Calculated properties

formula & space group & case & functional & remark & highest-frequency Γ mode without LO–TO splitting [1/cm] & experiment \\
\hline
AsI$_2$RbSr$_2$ & P-6m2, no. 187 & - & PBE & without LO-TO splitting & 169 & - \\
CoMn$_2$Ni & P4/mmm, no. 123 & - & MACE-MPA-0 (machine-learned potential) & without LO-TO splitting & 264 & - \\
Ni$_3$PtSi$_2$ & P-3m1, no. 164 & - & SevenNet-0 (machine-learned potential) & without LO-TO splitting & 377 & - \\
NaSnIBr2 & P4/mmm & - & PET-MAD-S 1.6 (machine-learned potential) & without LO-TO splitting & 77 & - \\
CuAu-ordered InGaSb2 & P-4m2 & +1.8% shear strain between [110] and [001] & PBEsol & without LO-TO splitting & 201 & - \\
Be$_{12}$Pt & I4/mmm, no. 139 & +2.25% uniaxial strain along [001] & LDA & doubtful; without LO-TO splitting & 922 & - \\
CGaSc$_3$ & Pm-3m, no. 221 & - & PBEsol & without LO-TO splitting & 490 & - \\
Sc4O3S3 & P2/m & - & SevenNet-l3i5 (machine-learned potential) & without LO-TO splitting & 475 & - \\
Ba$_3$P & P6$_3$/mcm, no. 193 & - & r2SCAN & without LO-TO splitting & 255 & - \\
HfN$_5$NbTi$_3$ & R3m, no. 160 & - & SevenNet-0 (machine-learned potential) & without LO-TO splitting & 570 & - \\
white tin (Sn) & - & -0.8% uniaxial strain along [110] & PBE & without LO-TO splitting & 123 & Sn (β-Sn, I41/amd): highest zone-centre phonon 126.6 cm⁻¹ (Γ5 mode, zero-pressure value of fit to pressure data, Raman spectroscopy) \\
As & Cmce & at 2 GPa & r²SCAN+rVV10 & doubtful: it relaxed to a cell whose proportions differ from the given one's by over 8%; without LO-TO splitting & 272 & As (orthorhombic, black phosphorus type, Cmce) at ambient pressure: highest zone-centre phonon 258 cm⁻¹ (Raman spectroscopy) \\
β-O$_3$Te & - & at 15 GPa & PBE & without LO-TO splitting & 829 & - \\
Zr2N2S & P63/mmc & +1.5% uniaxial strain along [1-100] & r2SCAN & without LO-TO splitting & 650 & - \\
ordered Ga$_{0.2}$Al$_{0.8}$As & Imm2, no. 44 & +0.5% uniaxial strain along [001] & LDA & without LO-TO splitting & 366 & - \\
LaO$_2$STi & P4/mmm, no. 123 & - & MACE-MPA-0 (machine-learned potential) & without LO-TO splitting & 380 & - \\
Ti4MoAl3 & Cm & - & PET-OMAD-S (machine-learned potential) & without LO-TO splitting & 339 & - \\
beta-AgLi & Pm-3m, no. 221 & +1% uniaxial strain along [110] & PBEsol & without LO-TO splitting & 343 & - \\
P & - & 2D form, +1.6% uniaxial strain along a shortest lattice vector & PBEsol & without LO-TO splitting & 455 & - \\
Al$_3$Zn & Pm-3m, no. 221 & - & AM05 & without LO-TO splitting & 332 & - \\
MgHg3S2Se2 & P3m1 & - & PET-OMAD-S (machine-learned potential) & without LO-TO splitting & 291 & - \\
InN$_3$Y$_2$ & P-3m1, no. 164 & at 15 GPa & PBE+D3(BJ)-ATM & without LO-TO splitting & 611 & - \\
PtSiZr & F-43m, no. 216 & -1.5% biaxial strain in the (001) plane, other dimensions held & LDA & without LO-TO splitting & 290 & - \\
zinc-blende InN & - & - & LDA & without LO-TO splitting & 466 & InN (F-43m): highest zone-centre phonon 457 cm⁻¹ (film, Raman scattering) \\